Computed values

r2SCAN run on Cu2HgSnTe4 (I-42m) finished: volume = 30.3 Å³/atom
PET-OMAD-S (machine-learned potential) run on 15R-SiC (R3m), under uniaxial strain of -1.6% in the [1-100] direction finished: volume = 10.2 Å³/atom [observed: unstrained SiC (P3m1): volume 10.34 Å³/atom (diffraction)]